Computed values

TiZrN (space group Pmmn); rMS-RPBEl; density of states within about 0.2 eV of the Fermi energy: 0.719 states/eV per atom
Fe13Ga3 (space group Amm2); PBEsol; ΔH$_{f}$: -0.09 eV/atom
Sn$_{3}$Mg (space group I4/mmm), bismuth replacing tin (site 2 of 2), 1 of 24 replaced; MACE-MPA-0 (machine-learned potential); substitution energy: 0.03 eV
β-lithium orthotantalate, nickel replacing lithium (site 1 of 3), 1 of 12 replaced; HISS; calculated largest energy gap near the Fermi level: 3.608 eV; calculated gap between the highest occupied and lowest unoccupied levels: 3.608 eV; cell spin magnetic moment: 1 Bohr magnetons; max. atomic spin moment m$_{s}$: 0.953 Bohr magnetons; vs lab value: undoped Li3TaO4 (C2/c): smallest direct gap 4.85 eV (diffuse reflectance)
BaKSb(11$\bar{2}$0) (space group P6$_{3}$/mmc), thickness t = 11.9 Å; r2SCAN; calculated electronic band gap: 0.53 eV
Sc2SbS (space group R-3m), (11-20) surface, 9.5 Å film; r²SCAN+rVV10+SOC; work function: 3.74 eV
wurtz-stannite CdAg$_{2}$GeS$_{4}$, beryllium replacing germanium, 1 of 4 replaced; HSE06; calculated largest energy gap near the Fermi level: 1.328 eV; calculated gap between the highest occupied and lowest unoccupied levels: 0.227 eV; max. atomic spin moment m$_{s}$: 0.257 Bohr magnetons; vs lab value: undoped CdAg2GeS4 (orthorhombic, Pna2_1, Pna21): band gap 2.32 eV
Sn3SiSe8 (space group C222); MACE-MPA-0 (machine-learned potential); mean atomic volume: 27.2 Å^3/atom
Cs2HgF6 (space group Fm-3m), neutral F vacancy, 36-atom cell; PBEsol; density of states within about 0.4 eV of the Fermi energy: 0.604 states/eV per atom
InHg$_{2}$CuSe$_{4}$ (space group Cm), neutral copper vacancy, 32-atom cell, μ$_{i}$ = μ$_{i}$(pure element); PBEsol+D3(BJ) (remark: doubtful: it includes the strain energy of another functional's geometry); defect formation enthalpy ΔH$_{f}$: 0.33 eV
Hf2TiInC (space group P2/m), Pb substituting for In, 1 in 6; HSE06 (remark: doubtful: it includes the strain energy of another functional's geometry); substitution energy: 0.65 eV
KAuSe (space group Cmcm), (010) surface, 8.1 Å film; WC; surface energy γ: 0.24 J m-2
Nb$_{4}$B$_{2}$SnS(11$\bar{2}$0) (space group P$\bar{6}$m2), thickness t = 6.6 Å; HSE06; density of states within about 0.2 eV of the Fermi energy: 0.426 states/eV per atom
GaInK$_{2}$Te$_{4}$ (space group I$\bar{4}$); LDA (remark: doubtful: it relaxed to a cell whose proportions differ from the given one's by over 8%); mean atomic volume: 35.3 Å^3/atom
RbAgO2 (space group C2/c); HSE06; calculated largest energy gap near the Fermi level: 2.966 eV; calculated gap between the highest occupied and lowest unoccupied levels: 2.966 eV
YZnPS (space group R-3m), sheet, 1 layer; r²SCAN+D3(BJ); cleaving energy: 0.30 J m-2
ZnMg$_{7}$O$_{8}$ (space group P4/mmm), neutral oxygen vacancy (site 1 of 4), supercell of 32 atoms; SCAN; calculated largest energy gap near the Fermi level: 2.519 eV; calculated gap between the highest occupied and lowest unoccupied levels: 2.519 eV
Al$_{3}$Ga$_{4}$N$_{7}$ (space group Cm), manganese replacing aluminum (site 2 of 3), dopant: Mn, 11.1%; LDA; calculated gap between the highest occupied and lowest unoccupied levels: 0.089 eV
MgBa$_{2}$O$_{3}$(001) (space group C2/c), thickness t = 6.2 Å; HSE06; VBM depth below vacuum: 4.91 eV
Ni$_{3}$Pt$_{3}$Co(010) (space group Imm2), thickness t = 9.0 Å; LDA (remark: doubtful: it includes the strain energy of another functional's geometry); surface energy γ: 2.87 J m-2
Ag$_{7}$ZnPt (space group Imm2); LDA (remark: doubtful: it includes the strain energy of another functional's geometry); ΔH$_{f}$: -0.01 eV/atom
Ga3Al3PAs5 (space group P1), neutral As vacancy (site 1 of 5), 24-atom cell, from the pure elements; MS2 (remark: doubtful: it includes the strain energy of another functional's geometry); defect formation enthalpy ΔH$_{f}$: 3.60 eV
Ga$_{2}$YLa (space group P4/mmm); r²SCAN+SOC (remark: doubtful: it includes the strain energy of another functional's geometry); ΔH$_{f}$: -0.66 eV/atom
Rh$_{3}$IrY$_{2}$Ge$_{4}$ (space group C222); LDA; density of states within about 0.4 eV of the Fermi energy: 0.485 states/eV per atom